Computed values

rutile-type zirconia, (001) surface, t$_{film}$ = 8.1 Å by SevenNet-l3i5+D3(BJ) (machine-learned potential) -> surface energy γ 2.02 J m-2 [observed: ZrO2 (monoclinic, P21/c): mean surface energy 3.4 J/m² (surface enthalpy, anhydrous surface, averaged over facets, calorimetry on nanoparticles)]
MnCl2 (Ccce) by PBE+D3(BJ) -> largest single-site spin moment (m$_{max}$) 4.158 μ_B
Mg2Ni3Ga (R-3m), neutral Ga-on-Ni antisite, 24-atom cell, from the pure elements by vdW-DF-cx (remark: doubtful: it includes the strain energy of another functional's geometry) -> formation energy E$_{f}$ 0.04 eV
AlMg (Fd-3m), (001) surface, t$_{film}$ = 4.2 Å by DFT (LDA) (remark: doubtful) -> density of states N(E) averaged over approximately E$_{F}$ ± 0.2 eV 0.695 states/eV per atom
wurtzite BP (P63mc), neutral B vacancy, 36-atom cell, B-rich by DFT (LDA) -> formation energy E$_{f}$ 3.71 eV
chalcopyrite magnesium silicon phosphide, (110) surface, t$_{film}$ = 8.1 Å by DFT (LDA) (remark: doubtful: it includes the strain energy of another functional's geometry) -> surface energy γ 0.99 J m-2
CdHg$_{3}$Te$_{4}$ (P-43m) by DFT-PBE -> maximum zone-centre phonon frequency ω$_{max}$ of the modelled cell 132.2 cm-1, mixing enthalpy with respect to F-43m HgTe and F-43m CdTe 3.195 meV per atom
CsRbSiBrI5 (Imm2), (010) surface, 15.9 Å film by DFT-PBEsol -> electron affinity 5.29 eV
HfS$_{8}$V$_{2}$Zr (C2/m) by PET-OMat-S (machine-learned potential) (remark: doubtful: it includes the strain energy of another functional's geometry) -> heat of formation -1.12 eV per atom
YSc5N6 (C2/m), (100) surface, 14.6 Å film by DFT-PBE -> IP 3.35 eV
Al$_{2}$AsGaN$_{2}$ (P2$_{1}$), (100) surface, t$_{film}$ = 15.5 Å by HSE06@PBE -> IP 5.97 eV
CoFeSi (P-3m1), substitutional gallium impurity at the iron site (site 2 of 2), -1.2% biaxial strain in the (0001) plane (indexed on the ordered cell), 25% Ga doping by DFT-PBE -> ⟨d$_{NN}$⟩ (dopant site, 14-fold coordination) 2.603 Å, relative change in mean atomic volume 1.162 %
BaSi$_{8}$Sr$_{3}$ (R32) by r²SCAN+rVV10 -> polycrystalline shear wave velocity 3.197 km s⁻¹, Debye temperature from elastic constants 368.3 K
PbSnO3 (Cmcm), neutral Pb-on-Sn antisite, 30-atom cell by optB88-vdW -> calculated widest DOS gap near the Fermi level E$_{F}$ 1.691 eV, calculated energy of the lowest unoccupied state relative to the highest occupied state 1.691 eV [observed: undoped PbSnO3 (Fd-3m): band gap 2.8 eV (powder, UV-vis diffuse reflectance)]
S$_{4}$Se$_{2}$Sn$_{3}$Te$_{2}$Ti (C2/m) by PET-OMAD-S (machine-learned potential) -> polycrystalline shear wave velocity 1.830 km s⁻¹, Debye temperature from elastic constants 207.7 K
InN$_{3}$ScY (P3m1) by MACE-MPA-0+D3(BJ) (machine-learned potential) -> softest optical mode frequency at q = 0 (negative if unstable) 87.32 cm-1
CaIr$_{3}$O$_{8}$Sr (R3m), substitutional chlorine impurity at the oxygen site (site 3 of 4), substituted fraction x = 1/16 by DFT-PBEsol -> ΔE$_{sub}$ 1.96 eV
t-hafnium oxide by DFT-PBE -> unit-cell edge length a 3.589 Å, lattice parameter c 5.229 Å, ρ$_{calc}$ 10.38 g/cm3, average nearest-neighbor distance 2.064 Å, minimum atomic pair distance r$_{min}$ 2.064 Å [observed: HfO2 (phase not stated): density 10.2 g/cm³]
MoS$_{4}$W (P-6m2), neutral sulfur-on-molybdenum antisite defect, 24-atom host supercell, chemical potentials taken from the elemental phases by rSCAN (remark: doubtful: it includes the strain energy of another functional's geometry) -> formation energy E$_{f}$ 6.56 eV
Y2In (P63/mmc), (11-20) surface, 5.3 Å film by DFT-PBE (remark: doubtful: it includes the strain energy of another functional's geometry) -> surface energy γ 0.88 J m-2
LaO$_{6}$RuSc$_{2}$ (R3), substitutional phosphorus impurity at the oxygen site (3-fold site), substituted fraction x = 1/24 by DFT-PBE (remark: doubtful: it includes the strain energy of another functional's geometry) -> ΔE$_{sub}$ 4.29 eV
Ru$_{3}$Ta (Pm-3m), substitutional iron impurity at the ruthenium site, substituted fraction x = 1/24 by DFT-PBEsol -> density of states N(E) averaged over approximately E$_{F}$ ± 0.4 eV 1.108 states/eV per atom, spin polarization near the Fermi level -3.19 %, total spin moment per cell 1.848 μ_B, largest single-site spin moment (m$_{max}$) 2.070 μ_B
Ge$_{3}$SiTi$_{2}$ (C2), (100) surface, t$_{film}$ = 6.4 Å by DFT-r2SCAN -> density of states N(E) averaged over approximately E$_{F}$ ± 0.2 eV 0.596 states/eV per atom
bcc gold, (001) surface, t$_{film}$ = 11.6 Å by PW91 (remark: doubtful: it includes the strain energy of another functional's geometry) -> surface energy γ 1.01 J m-2 [observed: Au (Fm-3m): mean surface energy 1.39 J/m² (at melting point)]
AlAs$_{2}$In$_{3}$P$_{2}$ (R3m), neutral indium-on-arsenic antisite defect (next to 1 Al and 3 In), 32-site supercell by DFT-PBE -> mean radial displacement of the defect's first coordination shell (positive outward) 0.123 Å, greatest distance moved by any host atom 0.274 Å
CdMgO$_{6}$Sn$_{2}$ (R3) by DFT-r2SCAN -> atomic volume 12.1 Å3/atom
MnO$_{4}$Ru (Cmmm) by DFT-PBE (remark: doubtful) -> net spin moment 0.24 Bohr magnetons per atom
rock-salt lead sulfide, (110) surface, t$_{film}$ = 12.5 Å by DFT-HSE06 -> electron affinity 3.30 eV [observed: PbS (Fm-3m): electron affinity 4.6 eV (300 K)]
cubic scandium nitride by DFT-PBEsol -> unit-cell edge length a 4.473 Å, ρ$_{calc}$ 4.377 g/cm3, average nearest-neighbor distance 2.236 Å, minimum atomic pair distance r$_{min}$ 2.236 Å [observed: a = 4.502 Å (rocksalt), density 4.21 g/cm³ (cubic, theoretical (fully dense) density)]
CuS$_{4}$Ti$_{2}$ (I4$_{1}$/amd), substitutional zirconium impurity at the titanium site, substituted fraction x = 1/8 by MACE-MPA-0 (machine-learned potential) -> ΔE$_{sub}$ -0.50 eV
Mg$_{3}$O$_{4}$Zn (P4/mmm), neutral hydrogen interstitial, biaxially strained by +1.6% in the (001) plane, supercell of 32 atoms, pure-element chemical potentials by DFT (LDA) (remark: doubtful: it includes the strain energy of another functional's geometry) -> formation energy E$_{f}$ 2.19 eV
CoNi$_{4}$Si$_{4}$Ti$_{3}$ (Pm), neutral nickel vacancy (site 3 of 4), 24-site supercell by DFT-PBEsol -> density of states N(E) averaged over approximately E$_{F}$ ± 0.4 eV 0.742 states/eV per atom